First-principles data

rutile (TiO2) by r²SCAN+U, harmonic -> lowest optical phonon at Γ (negative if imaginary) by r2SCAN+U 109 cm⁻¹, highest phonon at Γ without the LO shift by r2SCAN+U 811 cm⁻¹, lowest phonon among the waves that double the cell (negative if imaginary) by r2SCAN+U 76 cm⁻¹, most imaginary phonon (negative, or 0 if there is none) by r2SCAN+U 0 cm⁻¹, top of the phonon spectrum by r2SCAN+U 821 cm⁻¹, mean phonon frequency by r2SCAN+U 381 cm⁻¹ [observed: highest zone-centre phonon 826 cm⁻¹ (rutile, single crystal, B2g mode)]
Al2VO4(PO4) (space group P21212) by r²SCAN+U, harmonic -> lowest optical phonon at Γ (negative if imaginary) by r2SCAN+U -26 cm⁻¹, highest phonon at Γ without the LO shift by r2SCAN+U 1186 cm⁻¹, lowest phonon among the waves that double the cell (negative if imaginary) by r2SCAN+U -22 cm⁻¹, most imaginary phonon (negative, or 0 if there is none) by r2SCAN+U -26 cm⁻¹, top of the phonon spectrum by r2SCAN+U 1230 cm⁻¹
BeCo2O4 (space group #227) by r²SCAN+U, harmonic -> lowest optical phonon at Γ (negative if imaginary) by r2SCAN+U 263 cm⁻¹, highest phonon at Γ without the LO shift by r2SCAN+U 719 cm⁻¹, lowest phonon among the waves that double the cell (negative if imaginary) by r2SCAN+U 162 cm⁻¹, most imaginary phonon (negative, or 0 if there is none) by r2SCAN+U 0 cm⁻¹, top of the phonon spectrum by r2SCAN+U 799 cm⁻¹, mean phonon frequency by r2SCAN+U 509 cm⁻¹
hexagonal Ce2O3 by harmonic phonons (r²SCAN+U, with PBEsol+U's Born charges) -> lowest optical phonon at Γ (negative if imaginary) by r2SCAN+U 101 cm⁻¹, highest phonon at Γ without the LO shift by r2SCAN+U 434 cm⁻¹, lowest phonon among the waves that double the cell (negative if imaginary) by r2SCAN+U 60 cm⁻¹, most imaginary phonon (negative, or 0 if there is none) by r2SCAN+U 0 cm⁻¹, top of the phonon spectrum by r2SCAN+U 539 cm⁻¹, mean phonon frequency by r2SCAN+U 253 cm⁻¹ [observed: highest zone-centre phonon 409 cm⁻¹ (powder, Raman spectroscopy)]
B1 MnO by harmonic phonons (r²SCAN+U, with PBEsol+U's Born charges) -> lowest optical phonon at Γ (negative if imaginary) by r2SCAN+U 240 cm⁻¹, highest phonon at Γ without the LO shift by r2SCAN+U 286 cm⁻¹, lowest phonon among the waves that double the cell (negative if imaginary) by r2SCAN+U 135 cm⁻¹, most imaginary phonon (negative, or 0 if there is none) by r2SCAN+U 0 cm⁻¹, top of the phonon spectrum by r2SCAN+U 532 cm⁻¹, mean phonon frequency by r2SCAN+U 267 cm⁻¹ [observed: highest zone-centre phonon 293.6 cm⁻¹ (rhombohedrally distorted rock salt, type-II antiferromagnetic, single crystal, 4.3 K, inelastic neutron scattering)]
CeMgF6 (space group #148) by r²SCAN+U, harmonic -> lowest optical phonon at Γ (negative if imaginary) by r2SCAN+U 91 cm⁻¹, highest phonon at Γ without the LO shift by r2SCAN+U 571 cm⁻¹, lowest phonon among the waves that double the cell (negative if imaginary) by r2SCAN+U 45 cm⁻¹, most imaginary phonon (negative, or 0 if there is none) by r2SCAN+U 0 cm⁻¹, top of the phonon spectrum by r2SCAN+U 595 cm⁻¹, mean phonon frequency by r2SCAN+U 255 cm⁻¹